First-principles data

InGaAlSb3 in P3m1 was studied in GGA-PBEsol, where its isotropic shear modulus μ (Hill approximation) equals 25.28 GPa, its VRH-averaged elastic modulus E equals 64.60 GPa, its elastic stiffness coefficient c11 equals 85.86 GPa, its elastic stiffness coefficient c12 equals 32.24 GPa, its elastic stiffness coefficient c13 equals 26.73 GPa and its elastic stiffness coefficient c33 equals 92.82 GPa.
CsInSe2 in C2/c was studied in SevenNet-l3i5+D3(BJ) (machine-learned potential), where its isotropic shear modulus μ (Hill approximation) equals 5.65 GPa, its VRH-averaged elastic modulus E equals 14.88 GPa, its ν_VRH equals 0.316, its longitudinal sound speed in the polycrystalline material equals 2.142 km/s, its transverse elastic wave velocity in the polycrystal equals 1.111 km/s and its Debye characteristic temperature from elastic data equals 111.3 K.
Within MACE-MPA-0 (machine-learned potential), Ta4W3Ru in Fmmm is found to have an isotropic shear modulus μ (Hill approximation) of 113.8 GPa, a VRH-averaged elastic modulus E of 301.2 GPa, a highest Γ-point phonon frequency of the simulation cell of 180.6 cm⁻¹, an E − E(Pmmm ordering) of 3.569 meV atom⁻¹, a ν_VRH of 0.323 and a longitudinal sound speed in the polycrystalline material of 5.067 km/s.
Within SOGGA11, ZnIn2SnN4 in Pm is found to have an isotropic shear modulus μ (Hill approximation) of 48.77 GPa, a VRH-averaged elastic modulus E of 130.4 GPa, a ν_VRH of 0.337, a longitudinal sound speed in the polycrystalline material of 5.450 km/s, a transverse elastic wave velocity in the polycrystal of 2.706 km/s and a Debye characteristic temperature from elastic data of 369.6 K.
Ga5P2As2Sb in R3m was studied in GFN1-xTB (tight binding), where its isotropic shear modulus μ (Hill approximation) equals 26.83 GPa, its VRH-averaged elastic modulus E equals 70.14 GPa, its elastic stiffness coefficient c11 equals 98.50 GPa, its elastic stiffness coefficient c12 equals 47.40 GPa, its elastic stiffness coefficient c13 equals 33.85 GPa and its elastic stiffness coefficient c33 equals 118.4 GPa.
PbMn2F6 in P-31m was studied in SevenNet-l3i5 (machine-learned potential), where its isotropic shear modulus μ (Hill approximation) equals 20.83 GPa, its VRH-averaged elastic modulus E equals 56.25 GPa, its elastic stiffness coefficient c11 equals 96.98 GPa, its elastic stiffness coefficient c12 equals 56.22 GPa, its elastic stiffness coefficient c13 equals 51.54 GPa and its elastic stiffness coefficient c33 equals 66.10 GPa.
Ni5AgCu4Al2 in Cm was studied in MACE-MPA-0 (machine-learned potential), where its isotropic shear modulus μ (Hill approximation) equals 59.19 GPa, its VRH-averaged elastic modulus E equals 157.0 GPa, its ν_VRH equals 0.327, its longitudinal sound speed in the polycrystalline material equals 5.334 km/s, its transverse elastic wave velocity in the polycrystal equals 2.707 km/s and its Debye characteristic temperature from elastic data equals 392.9 K.
Within MACE-MPA-0 (machine-learned potential), Cr2InC in R3m is found to have an isotropic shear modulus μ (Hill approximation) of 66.88 GPa, a VRH-averaged elastic modulus E of 172.2 GPa, an elastic stiffness coefficient c11 of 226.8 GPa, an elastic stiffness coefficient c12 of 94.61 GPa, an elastic stiffness coefficient c13 of 72.15 GPa and an elastic stiffness coefficient c33 of 283.5 GPa.
Within MACE-MPA-0 (machine-learned potential), Pt4BSi in C2/m is found to have an isotropic shear modulus μ (Hill approximation) of 33.52 GPa, a VRH-averaged elastic modulus E of 94.93 GPa, a ν_VRH of 0.416, a longitudinal sound speed in the polycrystalline material of 3.852 km/s, a transverse elastic wave velocity in the polycrystal of 1.460 km/s and a Debye characteristic temperature from elastic data of 202.6 K.
Ca3Mg3In2Ga in P-62m was studied in PET-OMAD-S (machine-learned potential), where its isotropic shear modulus μ (Hill approximation) equals 17.99 GPa, its VRH-averaged elastic modulus E equals 46.20 GPa, its elastic stiffness coefficient c11 equals 65.08 GPa, its elastic stiffness coefficient c12 equals 16.82 GPa, its elastic stiffness coefficient c13 equals 33.07 GPa and its elastic stiffness coefficient c33 equals 35.02 GPa.
Within SevenNet-0 (machine-learned potential), InRuO3 in Pnma is found to have an isotropic shear modulus μ (Hill approximation) of 32.78 GPa, a VRH-averaged elastic modulus E of 91.91 GPa, a ν_VRH of 0.402, a longitudinal sound speed in the polycrystalline material of 5.152 km/s, a transverse elastic wave velocity in the polycrystal of 2.086 km/s and a Debye characteristic temperature from elastic data of 310.4 K.
MgCdRh8Zn4Sn2 in I4/mmm was studied in SevenNet-l3i5 (machine-learned potential), where its isotropic shear modulus μ (Hill approximation) equals 33.59 GPa, its VRH-averaged elastic modulus E equals 94.54 GPa, its elastic stiffness coefficient c11 equals 181.2 GPa, its elastic stiffness coefficient c12 equals 163.1 GPa, its elastic stiffness coefficient c13 equals 161.4 GPa and its elastic stiffness coefficient c33 equals 198.4 GPa.
Within PET-MAD-S 1.6 (machine-learned potential), Na3SbTe4 in Cmmm (remark: doubtful: it relaxed to a cell whose proportions differ from the given one's by over 8%) is found to have an isotropic shear modulus μ (Hill approximation) of 15.10 GPa, a VRH-averaged elastic modulus E of 39.17 GPa, a ν_VRH of 0.297, a longitudinal sound speed in the polycrystalline material of 3.260 km/s, a transverse elastic wave velocity in the polycrystal of 1.751 km/s and a Debye characteristic temperature from elastic data of 188.3 K.
Within GFN1-xTB (tight binding), Rh7Ag in Fm-3m is found to have an isotropic shear modulus μ (Hill approximation) of 47.41 GPa, a VRH-averaged elastic modulus E of 130.8 GPa, an elastic stiffness coefficient c11 of 251.4 GPa, an elastic stiffness coefficient c12 of 146.2 GPa, an elastic stiffness coefficient c44 of 44.22 GPa and a ν_VRH of 0.380.
ScHfFeGe2 in C2/m was studied in MACE-MPA-0 (machine-learned potential), where its isotropic shear modulus μ (Hill approximation) equals 59.94 GPa, its VRH-averaged elastic modulus E equals 154.9 GPa, its ν_VRH equals 0.292, its longitudinal sound speed in the polycrystalline material equals 4.939 km/s, its transverse elastic wave velocity in the polycrystal equals 2.675 km/s and its Debye characteristic temperature from elastic data equals 346.8 K.
CdHg2Zn2Se5 in R3m was studied in r2SCAN meta-GGA, where its isotropic shear modulus μ (Hill approximation) equals 17.85 GPa, its VRH-averaged elastic modulus E equals 48.29 GPa, its elastic stiffness coefficient c11 equals 76.33 GPa, its elastic stiffness coefficient c12 equals 42.01 GPa and its elastic stiffness coefficient c13 equals 38.83 GPa.
Within PET-OMat-S (machine-learned potential), NiMn2TiO6 in R3 is found to have an isotropic shear modulus μ (Hill approximation) of 76.24 GPa, a VRH-averaged elastic modulus E of 197.9 GPa, an elastic stiffness coefficient c11 of 287.7 GPa, an elastic stiffness coefficient c12 of 125.8 GPa, an elastic stiffness coefficient c13 of 102.8 GPa and an elastic stiffness coefficient c33 of 239.5 GPa.
Ga4As3Bi in P-43m was studied in GGA-PBEsol, where its isotropic shear modulus μ (Hill approximation) equals 33.19 GPa, its VRH-averaged elastic modulus E equals 84.02 GPa, its elastic stiffness coefficient c11 equals 91.86 GPa, its elastic stiffness coefficient c12 equals 43.74 GPa, its elastic stiffness coefficient c44 equals 41.17 GPa and its ν_VRH equals 0.266.
Within PET-OMat-S (machine-learned potential), YMnPdGe2 in I-4m2 is found to have an isotropic shear modulus μ (Hill approximation) of 40.60 GPa, a VRH-averaged elastic modulus E of 106.6 GPa, an elastic stiffness coefficient c11 of 142.8 GPa, an elastic stiffness coefficient c12 of 63.60 GPa, an elastic stiffness coefficient c13 of 71.18 GPa and an elastic stiffness coefficient c33 of 159.5 GPa.
Cs4HClBr2 in P2/m was studied in GGA-PBEsol, where its isotropic shear modulus μ (Hill approximation) equals 6.01 GPa, its VRH-averaged elastic modulus E equals 15.44 GPa, its ν_VRH equals 0.285, its longitudinal sound speed in the polycrystalline material equals 2.352 km/s and its transverse elastic wave velocity in the polycrystal equals 1.289 km/s.
SnCd5S2Se4 in C2/m was studied in PET-MAD-S 1.6 (machine-learned potential), where its isotropic shear modulus μ (Hill approximation) equals 29.87 GPa, its VRH-averaged elastic modulus E equals 77.28 GPa, its ν_VRH equals 0.293, its longitudinal sound speed in the polycrystalline material equals 3.978 km/s, its transverse elastic wave velocity in the polycrystal equals 2.151 km/s and its Debye characteristic temperature from elastic data equals 252.3 K.
Within PET-OMat-S (machine-learned potential), Gd2MoO2 in I4/mmm is found to have an isotropic shear modulus μ (Hill approximation) of 28.43 GPa, a VRH-averaged elastic modulus E of 68.56 GPa, an elastic stiffness coefficient c11 of 91.85 GPa, an elastic stiffness coefficient c12 of 39.74 GPa, an elastic stiffness coefficient c13 of 21.55 GPa and an elastic stiffness coefficient c33 of 39.73 GPa.
Within rVV10, HfPt2S3Se3 in P3m1 is found to have an isotropic shear modulus μ (Hill approximation) of 30.46 GPa, a VRH-averaged elastic modulus E of 75.09 GPa, an elastic stiffness coefficient c11 of 152.3 GPa, an elastic stiffness coefficient c12 of 40.88 GPa and an elastic stiffness coefficient c13 of 22.79 GPa.
TaNi5 in F-43m was studied in EAM (force field), where its isotropic shear modulus μ (Hill approximation) equals 63.66 GPa, its VRH-averaged elastic modulus E equals 168.3 GPa, its elastic stiffness coefficient c11 equals 226.8 GPa, its elastic stiffness coefficient c12 equals 122.8 GPa, its elastic stiffness coefficient c44 equals 72.89 GPa and its ν_VRH equals 0.322.
Within MACE-MPA-0 (machine-learned potential), ZrTaGaC in P3m1 is found to have an isotropic shear modulus μ (Hill approximation) of 84.00 GPa, a VRH-averaged elastic modulus E of 212.2 GPa, an elastic stiffness coefficient c11 of 266.4 GPa, an elastic stiffness coefficient c12 of 99.96 GPa, an elastic stiffness coefficient c13 of 100.1 GPa and an elastic stiffness coefficient c33 of 216.6 GPa.
Within MACE-MPA-0 (machine-learned potential), Y5La3Sb8 in R-3m is found to have an isotropic shear modulus μ (Hill approximation) of 33.11 GPa, a VRH-averaged elastic modulus E of 82.69 GPa, an elastic stiffness coefficient c11 of 96.72 GPa, an elastic stiffness coefficient c12 of 29.15 GPa, an elastic stiffness coefficient c13 of 39.24 GPa and an elastic stiffness coefficient c33 of 85.28 GPa.
Within MACE-MPA-0 (machine-learned potential), Ti4Au3 in I4/mmm is found to have an isotropic shear modulus μ (Hill approximation) of 58.54 GPa, a VRH-averaged elastic modulus E of 154.9 GPa, an elastic stiffness coefficient c11 of 187.0 GPa, an elastic stiffness coefficient c12 of 127.5 GPa, an elastic stiffness coefficient c13 of 125.5 GPa and an elastic stiffness coefficient c33 of 179.5 GPa.
Sr2BiNbO6 in C2/m was studied in MACE-MPA-0 (machine-learned potential), where its isotropic shear modulus μ (Hill approximation) equals 43.87 GPa, its VRH-averaged elastic modulus E equals 117.6 GPa, its ν_VRH equals 0.340, its longitudinal sound speed in the polycrystalline material equals 5.408 km/s, its transverse elastic wave velocity in the polycrystal equals 2.661 km/s and its Debye characteristic temperature from elastic data equals 357.8 K.
P2S3 in Pnma was studied in PET-OMat-S+D3(BJ) (machine-learned potential), where its isotropic shear modulus μ (Hill approximation) equals 8.77 GPa, its VRH-averaged elastic modulus E equals 23.34 GPa and its ν_VRH equals 0.330.
Within SevenNet-0 (machine-learned potential), AgZn2GaO4 in I-42m is found to have an isotropic shear modulus μ (Hill approximation) of 28.28 GPa, a VRH-averaged elastic modulus E of 78.55 GPa, an elastic stiffness coefficient c11 of 149.8 GPa, an elastic stiffness coefficient c12 of 114.8 GPa, an elastic stiffness coefficient c13 of 105.4 GPa and an elastic stiffness coefficient c33 of 123.5 GPa.
NiAg4 in Immm (in the unit cell of AuAg4) was studied in SevenNet-l3i5 (machine-learned potential), where its isotropic shear modulus μ (Hill approximation) equals 25.04 GPa, its VRH-averaged elastic modulus E equals 67.87 GPa, its ν_VRH equals 0.355, its longitudinal sound speed in the polycrystalline material equals 3.521 km/s, its transverse elastic wave velocity in the polycrystal equals 1.668 km/s and its Debye characteristic temperature from elastic data equals 212.9 K.
gamma-CuCl was studied in PET-MAD-S 1.6 (machine-learned potential), where its isotropic shear modulus μ (Hill approximation) equals 9.91 GPa, its VRH-averaged elastic modulus E equals 28.20 GPa, its elastic stiffness coefficient c11 equals 67.95 GPa, its elastic stiffness coefficient c12 equals 57.31 GPa, its elastic stiffness coefficient c44 equals 15.02 GPa and its ν_VRH equals 0.423. As measured, it has a shear modulus of 8.9 GPa, a Young's modulus of 24.8 GPa, a C11 of 45.5 GPa (cubic), a C12 of 36.3 GPa (single crystal, 300 K), a C44 of 13.6 GPa (nantokite) and a Poisson's ratio of 0.396 (zincblende, Hill average from single-crystal stiffnesses, ultrasonic pulse).